| crystal | space group | system | experimental value | method | remark | result |
|---|---|---|---|---|---|---|
| Ag3In5 | Amm2 | - | - | DFT-PBE | doubtful | electronic DOS in a window of about ±0.2 eV centered on the Fermi energy 0.295 states/eV per atom |
| BaCaMg2O4 (barium calcium magnesium oxide) | P4/mmm, no. 123 | - | - | DFT-PBEsol | - | electron band mass 0.27 m_e |
| pyrite-type RuO$_2$ | - | - | RuO2 (tetragonal, P42/mnm): formation enthalpy = -306 kJ/mol (298 K) | DFT-PBE | doubtful: it includes the strain energy of another functional's geometry | E$_f$ -0.93 eV atom⁻¹ |
| Al$_2$SnGeO$_6$ | #146 | - | - | WC | - | calculated band gap 1.37 eV |
| Tl$_3$Ni$_{12}$Dy | #123 | - | - | DFT-PBE | 4f levels left out | calculated band gap on the k-point mesh, which may exceed the true gap (0 if below 0.1 eV) 0.00 eV |
| cristobalite-type BAsO4 | I-4 | +3% uniaxial strain along [110] | - | PET-OMAD-S+D3(BJ) (machine-learned potential) | - | minimum optical phonon frequency ω$_{min}$ at the Γ point (imaginary modes negative) 206.5 cm^-1 |
| AlBaBO$_3$F$_2$ | #190 | under biaxial strain of -0.5% in the (0001) plane | - | DFT-PBEsol | doubtful | hole effective mass m$_h$* harmonically averaged over directions 4.131 m_e |
| body-centered cubic Na | - | - | volume = 37.71 Å³/atom (5 K, diffraction) | MS2 | - | volume per atom 38.4 Å^3/atom |
| Ga$_4$AsP$_3$ | #215 | - | - | PBE+D4 | - | electron band mass 0.16 m_e |
| Ge$_3$Si$_3$N$_8$ | #174 | under biaxial strain of +0.5% in the (0001) plane | - | PET-OMat-S+D3(BJ) (machine-learned potential) | - | ΔE vs. the undeformed cell 0.767 meV per atom; mean in-plane stress σ$_∥$ (positive = tensile) 2.197 GPa |
| AlInSc$_2$O$_6$ | #187 | pressure: 16 GPa | - | GW (G₀W₀@PBE) | - | calculated band gap 4.65 eV |
| cubic ZrO$_2$ | - | - | - | DFT-PBE | - | hole effective mass m$_h$* harmonically averaged over directions 0.711 m_e |
| AlNiCoTi | #99 | - | - | DFT-PBEsol | - | electronic DOS in a window of about ±0.2 eV centered on the Fermi energy 0.898 states/eV per atom; mean Fermi velocity ⟨v$_F$⟩ 2.553 10⁵ m/s; spin polarization P close to the Fermi level 0.76 %; highest spin moment of any atom 0.490 Bohr magnetons |
| ZnCuS$_2$ | #115 | - | - | DFT-PBEsol | - | volume per atom 18.0 Å^3/atom |
| AlSc$_2$N$_3$ | #71 | under biaxial strain of -3% in the (001) plane | - | DFT (LDA) | doubtful: the gap is so narrow that the bands may be crossed or inverted | calculated smallest direct gap 1.209 eV |
| B3 AgCl | - | +3% axial strain along [110] at fixed cross-section | unstrained AgCl (phase not stated): band gap = 3.2 eV (50 K) | HSE06@PBE | - | calculated band gap 2.77 eV |
| Ru$_2$SrPbO$_6$ | #225 | pressure: 6 GPa | - | MACE-MPA-0 (machine-learned potential) | - | volume per atom 12.4 Å^3/atom |
| AgLaO$_2$ | #166 | - | - | DFT-PBEsol | - | lattice parameter along the a axis 3.796 Å; unit-cell edge length c 18.19 Å; D$_{calc}$ 6.120 g cm⁻³; mean nearest-neighbour distance 2.115 Å; smallest first-neighbour distance of lanthanum 2.415 Å; maximum first-shell La–neighbour separation r$_{max}$ 2.415 Å |
| Al$_7$Rh$_3$V$_2$Y$_2$ | #63 | - | - | DFT-PBE | - | magnetization M 0.19 Bohr magnetons per atom |
| Ga$_2$Al$_2$SiO$_8$ | #12 | -0.8% strain applied along the [100] axis | - | DFT (LDA) | - | hole effective mass m$_h$* harmonically averaged over directions 3.024 m_e |
| NiCdGe$_2$O$_4$ | #8 | in the CdSnGe$_2$O$_4$ lattice | - | DFT-PBE | - | magnetization M 0.25 Bohr magnetons per atom |
| TiHfMg$_2$O$_6$ | #225 | - | - | DFT-r2SCAN | - | E$_f$ -2.84 eV atom⁻¹ |
| PdLiPt$_3$ | #10 | - | - | DFT-PBEsol | - | E$_f$ -0.30 eV atom⁻¹ |
| Fe$_4$HoCaGe$_4$ | #123 | - | - | DFT-PBE | - | volume per atom 16.3 Å^3/atom |